When Sr2Mg2ZnAu3Al4 (Cm) is calculated with DFT (PBEsol), the average volume per atom is 21.2 Å^3/atom.

We ran PET-OMat-S (machine-learned potential) on PdNi3Au3In3 (P3m1) (-0.8% equibiaxial strain in (0001)) and found that its average volume per atom is 17.6 Å^3/atom.

We ran DFT (PBEsol) on Pb4BiSbBr2 (P-1) and found that its average volume per atom is 32.7 Å^3/atom.

We ran DFT (PBEsol) on BeCdGe2P4 (I-4) and found that its average volume per atom is 19.7 Å^3/atom.

When BaSrAg2Sb2 (P-3m1) is calculated with PET-MAD-S 1.6 (machine-learned potential), the average volume per atom is 30.1 Å^3/atom.

We ran DFT (PBEsol) on MoRu5Si4 (P4/mmm) and found that its average volume per atom is 12.7 Å^3/atom.

When HgGeH6 (Fm-3m) is calculated with rMS-RPBEl, the average volume per atom is 12.2 Å^3/atom.

We ran DFT (PBEsol) on Pb3ZnSTe3 (R3m) and found that its average volume per atom is 35.2 Å^3/atom.

We ran HSE06 hybrid DFT on YFe2C2 (I4/mmm) and found that its average volume per atom is 11.1 Å^3/atom.

When LuZrBi (P4/nmm) is calculated with WC, the average volume per atom is 25.1 Å^3/atom.

We ran PET-OMat-S (machine-learned potential) on Li2CdSiTe4 (I-42m) and found that its average volume per atom is 31.2 Å^3/atom.

We ran DFT (PBEsol) on Cr3S4 (R-3) (under 2 GPa pressure) and found that its average volume per atom is 15.1 Å^3/atom. As measured, Cr3S4 (C2/m) at ambient pressure has a volume of 15.71 Å³/atom (diffraction).

When CaRuFeGe2 (I-4m2) is calculated with PET-OMat-S (machine-learned potential), the average volume per atom is 17.7 Å^3/atom.

When TiW2TaCo8 (P3m1) is calculated with EAM (force field), the average volume per atom is 12.9 Å^3/atom.

When ZrNiGa (P-62m) is calculated with r2SCAN meta-GGA, the average volume per atom is 15.5 Å^3/atom.

When Ta2TiSiC4 (P3m1) (-1% equibiaxial strain in (10-10)) is calculated with HSE06 hybrid DFT, the average volume per atom is 12.7 Å^3/atom.

When AlMo3 (Immm) is calculated with r2SCAN meta-GGA, the average volume per atom is 15.4 Å^3/atom.

When HfZrTi2Pd4Cu4In4 (I-42m) is calculated with PET-OMat-S (machine-learned potential), the average volume per atom is 16.7 Å^3/atom.

We ran DFT (PBEsol) on MnCo4Al2In (Pmmm) and found that its average volume per atom is 12.1 Å^3/atom.

When Sn5C4O (R-3m) is calculated with DFT (PBEsol), the average volume per atom is 13.8 Å^3/atom.

When wurtzstannite Cu2ZnSnS4 (under 8 GPa pressure) is calculated with PET-OMat-S+D3(BJ) (machine-learned potential), the average volume per atom is 18.0 Å^3/atom. Experimentally, Cu2ZnSnS4 (I-4) at ambient pressure has a volume of 20.02 Å³/atom (293 K, diffraction).

We ran DFT (PBEsol) on wurtzite ZnS (P6_3mc) (B4-type starting model) and found that its average volume per atom is 19.2 Å^3/atom. As measured, ZnS (P63mc) has a volume of 19.81 Å³/atom (diffraction).

We ran DFT (PBEsol) on BaRu2SiP (I4mm) (-3% uniaxial strain along [001]) and found that its average volume per atom is 18.9 Å^3/atom.

We ran rev-vdW-DF2 on MnV2O2F8 (C2/m) (at 1 GPa) and found that its average volume per atom is 13.9 Å^3/atom.

We ran DFT (PBEsol) on Ta5W3 (P4/mmm) (-2.4% uniaxial strain along [001]) and found that its average volume per atom is 16.7 Å^3/atom.

We ran DFT (PBEsol) on Ta2MnCuPt12 (I4/mmm) (+1% equibiaxial strain in (001)) and found that its average volume per atom is 15.0 Å^3/atom.

When calcite-type GaBO3 (R-3c) is calculated with PET-OMAD-S (machine-learned potential), the average volume per atom is 8.6 Å^3/atom. When it is measured, the volume is 8.53 Å³/atom (100 K, diffraction).

We ran DFT (PBEsol) on WV2CN2 (I4/mmm) and found that its average volume per atom is 9.1 Å^3/atom.

When LaAgGa2Al (I-4m2) is calculated with PBEsol+D3, the average volume per atom is 19.6 Å^3/atom.

When SnSc2Se2Te2 (C2) (Imm2-type ordering) is calculated with SevenNet-0+D3(BJ) (machine-learned potential), the average volume per atom is 27.4 Å^3/atom.

We ran r2SCAN meta-GGA on BeMg3S2Se2 (R3m) and found that its average volume per atom is 22.2 Å^3/atom.

We ran DFT (PBEsol) on Co3Ni4 (I4/mmm) (at 2 GPa) and found that its average volume per atom is 10.3 Å^3/atom.